HSE03 predicts that cuprite cuprous oxide has a theoretical lowest direct bandgap of 1.829 eV. Measurements on it find a band gap of 2.1 eV (298 K).
PBE+D3 predicts that PbSiS4 in I-4 (external pressure of 3 GPa) has a theoretical lowest direct bandgap of 0.706 eV.
HSE06 gives a 2D sheet of ScGe2SbS5 (uniaxial Δa/a0 = +2% at fixed transverse dimensions, with a the shortest lattice vector) a theoretical lowest direct bandgap of 1.180 eV.
PBE0 predicts that C-type lanthanum oxide has a theoretical lowest direct bandgap of 5.802 eV. Experiment gives La2O3 (C-form, Ia-3) an optical gap of 5.6 eV (film, onset of strong absorption, UV absorption edge).
GW (G0W0@PBE) gives Cs2PbSnI6 in P4/m a theoretical lowest direct bandgap of 1.305 eV. As measured, CsPb0.5Sn0.5I3 (alloy, Pnma) has a band gap of 1.34 eV (film, optical absorption).
HSE06@PBE predicts that Zr2O3S in Pmm2 (on the lattice of Zr2O3Se) has a theoretical lowest direct bandgap of 3.413 eV.
GW (G0W0@PBE) predicts that InGaAl2O6 in R3 has a theoretical lowest direct bandgap of 5.371 eV.
GLLB-SC predicts that Ga2AlSb3 in P3m1 has a theoretical lowest direct bandgap of 0.683 eV.
GW (G0W0@PBEsol) predicts that Li2SnN2 in P-3m1 ([0001]–[1-100] shear strain: +1.12%) has a theoretical lowest direct bandgap of 3.207 eV.
HSE06@PBE predicts that CaCd2As2 in P-3m1 has a theoretical lowest direct bandgap of 0.810 eV.
HSE06@PBE predicts that GaAlN2 in P3m1 has a theoretical lowest direct bandgap of 3.864 eV.
HSE06 predicts that a 2D sheet of TiSn2S3Se3 (-0.5% uniaxial strain along the shortest lattice vector) has a theoretical lowest direct bandgap of 1.321 eV.
GW (G0W0@PBE) gives wurtzite tin carbide (+1.5% (0001) biaxial strain) a theoretical lowest direct bandgap of 1.107 eV.
HSE06@PBE gives Ba3ZrSn2O9 in P4/mmm (+1% [001] uniaxial strain) a theoretical lowest direct bandgap of 3.355 eV.
HSE03 predicts that scandium thiophosphate in I-4 has a theoretical lowest direct bandgap of 2.417 eV.
LDA gives Si2GeO6 in C222 (+1% (010) biaxial strain) a theoretical lowest direct bandgap of 4.455 eV.